Computed values

## monoclinic YScAl$_2$N$_4$ (P2/m, monoclinic), -1.5% equibiaxial strain in (001)
LDA results
length of lattice vector a: 5.206 Å
lattice parameter b: 3.048 Å
unit-cell parameter c: 5.386 Å
mass density: 5.021 g/cm3
average nearest-neighbour interatomic distance: 2.109 Å
shortest N–X distance (X in the first shell): 2.058 Å

## tetragonal MgZn$_3$Fe$_8$O$_{16}$ (P-4m2, tetragonal)
PBE+U results
length of lattice vector a: 6.027 Å
unit-cell parameter c: 8.566 Å

## CoPdTe4 (P2/m), -0.8% biaxial strain in the (001) plane
LDA results
length of lattice vector a: 5.097 Å
lattice parameter b: 3.805 Å
unit-cell parameter c: 6.822 Å
mass density: 8.482 g/cm3
average nearest-neighbour interatomic distance: 2.529 Å
shortest Co–X distance (X in the first shell): 2.498 Å

## rhombohedral Ba$_3$IrMn$_2$O$_9$ (R3m, rhombohedral), -3% equibiaxial strain in (0001)
PBEsol results
length of lattice vector a: 5.454 Å
unit-cell parameter c: 21.74 Å
mass density: 7.630 g/cm3
average nearest-neighbour interatomic distance: 2.071 Å
shortest Ba–X distance (X in the first shell): 2.727 Å
maximum distance from Ba to its first-shell neighbors: 3.456 Å

## trigonal Bi$_4$Sb$_2$Te$_5$Se (P3m1, trigonal)
PBE+D3(BJ) results
length of lattice vector a: 4.347 Å
unit-cell parameter c: 23.49 Å
mass density: 7.758 g/cm3
average nearest-neighbour interatomic distance: 3.053 Å
shortest Bi–X distance (X in the first shell): 2.990 Å
maximum distance from Bi to its first-shell neighbors: 3.250 Å

## In3GaP4 (Cm), -0.75% biaxial strain in the (001) plane
PBE results
length of lattice vector a: 15.20 Å
lattice parameter b: 4.093 Å
unit-cell parameter c: 7.164 Å
mass density: 4.511 g/cm3
average nearest-neighbour interatomic distance: 2.478 Å
shortest P–X distance (X in the first shell): 2.411 Å

## IrRhCu6 (P-6m2), at 4 GPa
PBEsol results
length of lattice vector a: 5.145 Å
unit-cell parameter c: 4.164 Å
mass density: 11.77 g/cm3
average nearest-neighbour interatomic distance: 2.547 Å
shortest Rh–X distance (X in the first shell): 2.570 Å
maximum distance from Rh to its first-shell neighbors: 2.573 Å

## Ti2ZrS3Se3 (P3m1), +1.5% uniaxial strain along [1-100]
rev-vdW-DF2 results
length of lattice vector a: 3.569 Å
unit-cell parameter c: 17.57 Å
mass density: 4.495 g/cm3
average nearest-neighbour interatomic distance: 2.532 Å
shortest Zr–X distance (X in the first shell): 2.658 Å
maximum distance from Zr to its first-shell neighbors: 2.667 Å

## orthorhombic Gd$_6$Ni$_2$Ga (Immm, orthorhombic)
PBE+U results
length of lattice vector a: 9.326 Å
lattice parameter b: 9.693 Å
unit-cell parameter c: 10.18 Å

## pilsenite (Bi4Te3) (R-3m), -1.5% biaxial strain in the (0001) plane
PBE results
length of lattice vector a: 4.441 Å
unit-cell parameter c: 43.74 Å
mass density: 8.124 g/cm3
average nearest-neighbour interatomic distance: 3.115 Å
shortest Te–X distance (X in the first shell): 3.096 Å
maximum distance from Te to its first-shell neighbors: 3.279 Å
measured: unstrained Bi4Te3 (R-3m): a = 4.447 Å (powder XRD); unstrained Bi4Te3 (pilsenite, R-3m): density = 8.45 g/cm³

## rhombohedral Al$_5$BN$_6$ (R3, rhombohedral), under uniaxial strain of +1.2% in the [0001] direction
PBEsol results
length of lattice vector a: 5.232 Å
unit-cell parameter c: 14.70 Å
mass density: 3.286 g/cm3
average nearest-neighbour interatomic distance: 1.763 Å
shortest B–X distance (X in the first shell): 1.641 Å
maximum distance from B to its first-shell neighbors: 1.669 Å

## orthorhombic Cu$_2$Al$_3$ (Immm, orthorhombic), under uniaxial strain of +1.6% in the [100] direction
PBEsol results
length of lattice vector a: 2.775 Å
lattice parameter b: 3.619 Å
unit-cell parameter c: 13.80 Å
mass density: 4.985 g/cm3
average nearest-neighbour interatomic distance: 2.633 Å
shortest Al–X distance (X in the first shell): 2.623 Å

## cubic Mo$_6$PtAl (Pm-3, cubic)
PBEsol results
length of lattice vector a: 4.942 Å
mass density: 10.98 g/cm3
average nearest-neighbour interatomic distance: 2.510 Å
shortest Mo–X distance (X in the first shell): 2.426 Å
maximum distance from Mo to its first-shell neighbors: 3.026 Å

## monoclinic Sb$_4$S$_3$Te$_3$ (C2/m, monoclinic), external pressure of 2 GPa
PBE+D3(BJ) results
length of lattice vector a: 19.69 Å
lattice parameter b: 4.027 Å
unit-cell parameter c: 6.810 Å
mass density: 5.960 g/cm3
average nearest-neighbour interatomic distance: 2.757 Å
shortest Sb–X distance (X in the first shell): 2.595 Å

## hexagonal NbMoN$_2$ (P6$_3$/mmc, hexagonal), +3% equibiaxial strain in (0001)
PBE results
length of lattice vector a: 2.975 Å
unit-cell parameter c: 11.40 Å
mass density: 8.240 g/cm3
average nearest-neighbour interatomic distance: 2.208 Å
shortest N–X distance (X in the first shell): 2.184 Å
maximum distance from N to its first-shell neighbors: 2.282 Å

## CoCrS$_2$Br$_2$, sheet
PBEsol results
length of lattice vector a: 3.415 Å
lattice parameter b: 4.516 Å
average nearest-neighbour interatomic distance: 2.325 Å
separation of the outermost nuclei along the surface normal: 5.505 Å

## Mg2CdO3 (C2/m), -0.75% biaxial strain in the (100) plane
PBEsol results
length of lattice vector a: 13.67 Å
lattice parameter b: 3.073 Å
unit-cell parameter c: 6.215 Å
mass density: 5.472 g/cm3
average nearest-neighbour interatomic distance: 2.127 Å
shortest Cd–X distance (X in the first shell): 2.278 Å

## GaB5N4As2 (P3m1), at 8 GPa
rev-vdW-DF2 results
length of lattice vector a: 2.552 Å
unit-cell parameter c: 21.62 Å
mass density: 4.489 g/cm3
average nearest-neighbour interatomic distance: 1.736 Å
shortest As–X distance (X in the first shell): 2.226 Å
maximum distance from As to its first-shell neighbors: 2.552 Å

## cubic CuGaAl (F-43m, cubic)
PBEsol results
length of lattice vector a: 5.729 Å
mass density: 5.660 g/cm3
average nearest-neighbour interatomic distance: 2.481 Å

## orthorhombic IrNiSi$_2$ (Pmn2$_1$, orthorhombic)
PBE results
length of lattice vector a: 3.475 Å
lattice parameter b: 5.265 Å
unit-cell parameter c: 5.919 Å
mass density: 9.418 g/cm3
average nearest-neighbour interatomic distance: 2.369 Å

## hexagonal TaPbS$_2$ (P6$_3$/mmc, hexagonal), -0.8% equibiaxial strain in (0001)
PBE results
length of lattice vector a: 3.345 Å
unit-cell parameter c: 18.05 Å
mass density: 8.588 g/cm3
average nearest-neighbour interatomic distance: 2.600 Å
shortest S–X distance (X in the first shell): 2.481 Å
maximum distance from S to its first-shell neighbors: 2.481 Å
measured: unstrained TaPbS2 (hexagonal, P63/mmc): a = 3.3 Å

## hexagonal Ti$_3$C$_2$Si (P6$_3$/mmc, hexagonal), under uniaxial strain of +0.5% in the [1-100] direction
r2SCAN results
length of lattice vector a: 3.082 Å
unit-cell parameter c: 17.67 Å
mass density: 4.485 g/cm3
average nearest-neighbour interatomic distance: 2.208 Å
shortest C–X distance (X in the first shell): 2.091 Å
maximum distance from C to its first-shell neighbors: 2.195 Å
measured: unstrained Ti3C2Si (P63/mmc): a = 3.065, c = 17.67 Å (powder, XRD), density = 4.51 g/cm³ (theoretical (fully dense))

## In4NAs3 (Pmm2)
LDA results
length of lattice vector a: 4.054 Å
lattice parameter b: 8.225 Å
unit-cell parameter c: 5.697 Å
mass density: 6.103 g/cm3
average nearest-neighbour interatomic distance: 2.382 Å
shortest As–X distance (X in the first shell): 2.560 Å

## trigonal CoAuCu (P3m1, trigonal)
PBE results
length of lattice vector a: 2.738 Å
unit-cell parameter c: 12.93 Å
mass density: 12.64 g/cm3
average nearest-neighbour interatomic distance: 2.589 Å
shortest Cu–X distance (X in the first shell): 2.514 Å
maximum distance from Cu to its first-shell neighbors: 2.763 Å